Simulation summary

Within PBEsol+D3, As2S3 in C2/m (at the lattice parameters of P2S3) is found to have a computed direct band gap of 0.531 eV. Experimentally, unstrained As2S3 (phase not stated) has a smallest direct gap of 2.8 eV (single crystal, absorption).

AlGaN4Sc2 in P4/mmm was studied in DFT-PBE, where its computed direct band gap equals 0.780 eV.

Within GW (G₀W₀@PBEsol), I2InP2V in Pm is found to have a computed direct band gap of 0.814 eV.

LiS2Sc in P3m1 (+1% (0001) biaxial strain) was studied in vdW-DF-cx, where its computed direct band gap equals 1.508 eV.

Within GW (G₀W₀@PBE), 1T-HfS2 in P-3m1 (ε_[11-20] = +1%, uniaxial) is found to have a computed direct band gap of 2.844 eV.

OsGe in P213 (-0.8% biaxial strain in the (111) plane) was studied in HSE06@PBE, where its computed direct band gap equals 0.829 eV.

Within hybrid DFT (HSE06), KLaO6Zr2 in I-42m (at 1.5 gigapascals) is found to have a computed direct band gap of 5.493 eV.

Hf2S7Se3Zr3 in P3m1 was studied in HSE06@PBE, where its computed direct band gap equals 2.052 eV.

Within DFT-PBEsol, GeO6SiTi in P2 (-2% (001) biaxial strain) is found to have a computed direct band gap of 4.360 eV.

Within HSE06@PBE, defect chalcopyrite CdGa2Te4 in I-4 is found to have a computed direct band gap of 1.855 eV.

CdHgS4Zn2 in P3m1 (at 8 gigapascals) was studied in GW (G₀W₀@PBE), where its computed direct band gap equals 1.508 eV.

Within HSEsol, F4Pb in I4/mmm is found to have a computed direct band gap of 3.806 eV.

Li2S in Fm-3m (at the lattice parameters of Li2Se) was studied in GW (G₀W₀@PBEsol), where its computed direct band gap equals 5.156 eV.

A sheet of Te2W was studied in PBE0@PBE, where its computed direct band gap equals 2.101 eV.

Within DFT (r2SCAN), Ge2SnSiO8 in P1 (-1.5% biaxial strain in the (001) plane) is found to have a computed direct band gap of 4.018 eV.

MgO4Sn3 in Amm2 was studied in GW (G₀W₀@PBE), where its computed direct band gap equals 2.765 eV.

YAlZrO5 in Amm2 (at 6 GPa) was studied in hybrid DFT (HSE06), where its computed direct band gap equals 5.255 eV.

AlBIn2N4 in I-4 was studied in DFT-PBEsol, where its computed direct band gap equals 1.485 eV.

Within HSE06@PBE, Ga3InO6 in Cm (-2.4% (100) biaxial strain) is found to have a computed direct band gap of 3.516 eV. Experimentally, In0.5Ga1.5O3 (alloy, monoclinic beta-Ga2O3 type (dominant), C2/m) has a band gap of 4.55 eV (film).

Mg2Se3TeZn2 in Cm (at the lattice parameters of Mg2Cd2Se3Te) was studied in revPBE, where its computed direct band gap equals 1.128 eV.

Within DFT (LDA), Ruddlesden–Popper Ba3O7Zr2 is found to have a computed direct band gap of 3.167 eV.

Within DFT (r2SCAN), C5GeSi2 in Cm (ε_[100] = +2%, uniaxial) is found to have a computed direct band gap of 1.931 eV.

HfO6Zr2 in P-3m1 (at 2 gigapascals) was studied in GW (G₀W₀@PBE), where its computed direct band gap equals 5.088 eV.

BaO3Ti in Pm-3m (at the lattice parameters of SrTiO3) was studied in GW (G₀W₀@PBE), where its computed direct band gap equals 3.288 eV. Experimentally, unstrained BaO3Ti (Pm-3m) has a band gap of 3.41 eV (thermal gap from high-temperature equilibrium conductivity (above 600 C), conductivity minimum vs PO2).

Within GW (G₀W₀@PBE), GaAlAsSb in P3m1 (-1.6% biaxial strain in the (0001) plane) is found to have a computed direct band gap of 0.903 eV.

AlCu4In3O8 in C2/m was studied in DFT (LDA), where its computed direct band gap equals 0.707 eV.

Within GLLB-SC, Cu3TaSe4 in P-43m is found to have a computed direct band gap of 3.080 eV.

Within hybrid DFT (HSE06), Ag2H2OTe in Pm (remark: doubtful: the step to a band edge, which was taken from another method's bands, may not hold here) is found to have a computed direct band gap of 0.817 eV.

Within hybrid DFT (HSE06), BrClN2Ti2 in Pmm2 (-0.75% (001) biaxial strain) is found to have a computed direct band gap of 1.581 eV.

KLiNb2O6 in R32 (at 16 gigapascals) was studied in HSE06@PBE, where its computed direct band gap equals 4.099 eV.

AlN2Y in P3m1 was studied in HSEsol, where its computed direct band gap equals 3.581 eV.

spinel In2MnO4 was studied in hybrid DFT (HSE06), where its computed direct band gap equals 2.206 eV and its maximum spin magnetic moment on a single atom equals 4.105 Bohr magnetons.